Calculated properties

crystal; space group; case; experimental value; method; remark; largest atomic spin magnetic moment [μ_B]
Tl3CeF6; Fm-3m; at 0.5 GPa; -; HSE06; -; 0.905
Zr2V3N5; R-3m; -2.25% uniaxial strain along [0001], other dimensions held; -; PBE; doubtful; 0.000
Pb2FeTaO6; Fm-3m; spins ferromagnetic; Pb2FeTaO6 (alloy, R3m): ordered moment = 3.08 μB (for Fe, 10 K, neutron powder diffraction); HSE06; -; 4.081
Mo4Cr2TlO17; P-3m1; -; -; PBE+U; -; 2.240